| Formula | Symmetry | System | Functional | Remark | Result | experiment |
|---|---|---|---|---|---|---|
| monoclinic Ir<sub>4</sub>CuAuZn<sub>6</sub> intermetallic | C2/m | - | r²SCAN | - | average distance from Au to its 14 nearest neighbors 2.791 Å; average distance from Cu to its 14 nearest neighbors 2.780 Å | - |
| Sc6Ru5Sn | C2/m | W substituting for Sc (9-fold site), 1 in 12 | MS1 | - | electronic DOS in a window of about ±0.4 eV centered on the Fermi energy 0.400 states/eV per atom | - |
| tetragonal CaFeNiSi<sub>2</sub> (calcium iron nickel silicide) | I-4m2 | Mo<sub>Fe</sub>, 1 out of 5 | HSE12s | - | electronic DOS in a window of about ±0.4 eV centered on the Fermi energy 0.296 states/eV per atom | - |
| scheelite-type CaMoO<sub>4</sub> | I4<sub>1</sub>/a | Lu<sub>Ca</sub>, 1 out of 8 | WC | doubtful: the moment doesn't fit the electron count, so bands are partly filled on this k-mesh | theoretical widest band gap in the vicinity of the Fermi level 3.091 eV; theoretical electronic gap between occupied and empty levels 0.000 eV | undoped CaMoO4 (I41/a): band gap 3.87 eV (powder, optical band gap) |
| rhombohedral MgLu<sub>2</sub>Ni<sub>9</sub> intermetallic | R3m | - | PBEsol+DMFT | - | max. long-lived d moment (PM state) 0.159 Bohr magnetons; largest instantaneous d-electron local moment 1.015 Bohr magnetons; mass enhancement m*/m 1.669 | - |
| trigonal GaAl<sub>5</sub>P<sub>5</sub>As | P3m1 | Zn<sub>Al</sub> (site 4 of 5), 1 out of 20 | r²SCAN | - | length of lattice vector a 3.891 Å; lattice parameter c 19.10 Å; mean distance between the dopant and its 4 nearest neighbours 2.377 Å; change in cell volume per atom -0.132 % | - |
| ZnGa2S2Te2 | P1 | neutral Zn vacancy, 35-atom cell, from the pure elements | HSE06 | doubtful: it includes the strain energy of another functional's geometry | formation energy E<sub>f</sub> 2.61 eV | - |
| orthorhombic SnGe<sub>6</sub>SeS<sub>4</sub>Te<sub>2</sub> | Imm2 | - | BLYP | doubtful: it includes the strain energy of another functional's geometry | formation energy from the elements -0.15 eV per atom | - |
| monoclinic Pb<sub>3</sub>SnS<sub>4</sub> (lead tin sulfide) | P2<sub>1</sub>/m | (010) facet, 4.1 Å thick film | HSE06 | - | E<sub>surf</sub> 0.13 J/m^2 | - |
| VSn2O6 | C2/m | - | MACE-MPA-0 (machine-learned potential) | - | mean atomic volume 12.3 Å³/atom | - |
| MgCd3S4 | P-4m2 | - | r²SCAN | - | mean atomic volume 24.7 Å³/atom | - |
| monoclinic ordered Cs<sub>0.5</sub>Rb<sub>0.5</sub>SbS<sub>2</sub> | C2 | neutral Vac<sub>Sb</sub> (2-fold site), 32-atom simulation cell | r²SCAN | - | net magnetic moment of the simulation cell (spin only) 1 Bohr magnetons; maximum spin magnetic moment on a single atom 0.088 Bohr magnetons | - |
| Nb2Te3 | P21/m | (110) surface, 9.5 Å film | HSE06 | doubtful: this k-mesh is coarse for a metal | VBM depth below vacuum 4.06 eV | - |
| orthorhombic SrCa<sub>2</sub>Te<sub>3</sub> (strontium calcium telluride) | Immm | - | vdW-DF3-opt2 | without LO-TO splitting | highest optical phonon frequency at Γ 182 1/cm | - |
| triclinic Ag<sub>4</sub>Al<sub>3</sub> intermetallic | P1 | neutral Vac<sub>Ag</sub> (site 3 of 4), 28-atom supercell, Al-rich conditions | LDA | doubtful: it includes the strain energy of another functional's geometry | formation energy E<sub>f</sub> 0.92 eV | - |
| hexagonal TiCu<sub>2</sub> intermetallic | P6/mmm | (10-10) facet, 7.3 Å thick film | PBEsol | - | vacuum work function 4.89 eV | - |
| tetragonal HfAu<sub>5</sub>Zn<sub>4</sub> intermetallic | P4/mmm | Ga<sub>Zn</sub> (site 1 of 2), 1 out of 16 | BEEF-vdW | - | electronic DOS in a window of about ±0.4 eV centered on the Fermi energy 0.388 states/eV per atom | - |
| monoclinic TaMo<sub>4</sub>S<sub>6</sub>Se<sub>4</sub> | Cm | I<sub>Se</sub> (site 2 of 4), 1 out of 8 | rVV10 | - | electronic DOS in a window of about ±0.4 eV centered on the Fermi energy 0.179 states/eV per atom | - |
| monoclinic ordered GeS<sub>0.25</sub>Se<sub>0.5</sub>Te<sub>0.25</sub> | Pm | - | r2SCAN+rVV10 | - | mean atomic volume 24.3 Å³/atom | - |
| orthorhombic Sc<sub>5</sub>Co<sub>2</sub>In<sub>4</sub> intermetallic | Pbam | (100) facet, 7.5 Å thick film | HSE06 | doubtful: it includes the strain energy of another functional's geometry | E<sub>surf</sub> 1.34 J/m^2 | - |
| antifluorite Li<sub>2</sub>S | Fm-3m | (110) facet, 4.0 Å thick film | PBEsol+D3(BJ) | - | E<sub>surf</sub> 0.84 J/m^2 | - |
| triclinic ScPS<sub>4</sub> | P-1 | nanosheet, 2 ML | HSE06+D3 | doubtful: the result may have an error that comes from the set-up or the analysis | electron effective mass 1.01 m₀ | - |
| triclinic Hf<sub>3</sub>Zr<sub>4</sub>CN<sub>6</sub> | P1 | neutral Vac<sub>Zr</sub> (site 1 of 4), 28-atom supercell, referenced to the pure elements | r²SCAN | - | formation energy E<sub>f</sub> 3.06 eV | - |
| tetragonal NbAu<sub>2</sub>Zn<sub>3</sub> intermetallic | P4/mmm | - | SOGGA | doubtful: it includes the strain energy of another functional's geometry | formation energy from the elements -0.16 eV per atom | - |